| Crystal | Symmetry | System | Functional | Remark | Volume [Å³/atom] | experimental value |
|---|---|---|---|---|---|---|
| MoAlB<sub>4</sub> (molybdenum aluminum boride) | Immm | - | BEEF-vdW | - | 8.6 | - |
| HfZr<sub>2</sub>SeS<sub>5</sub> | Cm | - | HSE06+D3 | - | 23.5 | - |
| La2TaNbS8 | C2 | - | PBEsol | - | 22.6 | - |
| t-elemental selenium | - | +1.6% (11-20) biaxial strain | MACE-MPA-0+D3(BJ) (machine-learned potential) | - | 29.0 | unstrained Se (P3121): volume = 27.26 Å³/atom (diffraction) |
| FeCu4S4 | I-42m | +1% uniaxial strain along [001] | HISS | - | 17.2 | - |
| A15 V3Sn | Pm-3n | -0.5% biaxial strain in the (001) plane | HSE06 | - | 14.7 | unstrained V3Sn (Pm-3n): volume = 15.39 Å³/atom (diffraction) |
| YVO4 | I41/amd | -1.5% biaxial strain in the (001) plane | r²SCAN | - | 13.0 | unstrained YVO4 (I41/amd): volume = 13.28 Å³/atom (diffraction) |
| beta-selenium(IV) oxide | - | -1.6% (001) biaxial strain | rVV10 | - | 14.5 | unstrained SeO2 (P42/mbc): volume = 14.75 Å³/atom (286 K, diffraction) |
| ordered In<sub>0.5</sub>Ga<sub>1.5</sub>AsBi | Amm2 | - | PET-MAD-S 1.6 (machine-learned potential) | - | 28.8 | - |
| MgSc<sub>2</sub>O<sub>4</sub> (magnesium scandium oxide) | Fd-3m | - | PBEsol | - | 11.8 | - |
| Ta<sub>3</sub>Ag intermetallic | Cmmm | - | PBEsol | - | 17.3 | - |
| ordered Cs<sub>0.5</sub>K<sub>0.5</sub>CdAs<sub>0.25</sub>P<sub>0.75</sub> | Cm | at 2 GPa | r²SCAN | - | 28.9 | - |
| MoIrGe (molybdenum iridium germanide) | F-43m | - | PBEsol | - | 16.9 | - |
| ZrTaRu<sub>2</sub> intermetallic | Fm-3m | - | SCAN | - | 16.3 | - |
| Sr<sub>2</sub>Cu<sub>2</sub>NiO<sub>2</sub>Se<sub>2</sub> | I4/mmm | - | MACE-MPA-0 (machine-learned potential) | doubtful: it relaxed to a cell whose proportions differ from the given one's by over 8% | 16.9 | - |
| BaMg<sub>2</sub>O<sub>3</sub> (barium magnesium oxide) | Immm | - | PET-MAD-S 1.6 (machine-learned potential) | - | 13.2 | - |
| BaHfSb<sub>2</sub> (barium hafnium antimonide) | C2/m | - | r²SCAN | - | 32.3 | - |
| AuVO<sub>3</sub> (gold vanadium oxide) | Cm | - | optB88-vdW | - | 15.9 | - |
| Hf2CuAl | Pmmm | - | PBEsol | - | 17.2 | - |
| CuHg<sub>2</sub>AlSe<sub>4</sub> (copper mercury aluminum selenide) | I-42m | - | r2SCANh | - | 25.2 | - |
| NiO (nickel monoxide) | P4<sub>2</sub>/mmc | - | PET-OMAD-S (machine-learned potential) | - | 9.5 | NiO (Fm-3m): volume = 9.12 Å³/atom (diffraction) |
| Fr<sub>2</sub>CsH<sub>3</sub> (francium cesium hydride) | I4/mmm | - | r2SCAN+D3(BJ)-ATM | - | 33.0 | - |
| ZrTiAs (zirconium titanium arsenide) | I4/mmm | - | MACE-MPA-0 (machine-learned potential) | - | 17.6 | - |
| monoclinic silver(I) carbonate | - | - | LDA | - | 11.6 | volume = 12.57 Å³/atom (diffraction) |